First-principles data

At the HSE06@PBE level, the (11-20) wurtzite Si0.5Ge0.5 surface (7.8 Å film, hydrogen-capped) shows an electron affinity of 2.8 eV.

According to DFT-r2SCAN, HfSiSe [P4/nmm] has a volume of 18 Å³ per atom. In the lab, it shows a volume of 18.27 Å³/atom (diffraction).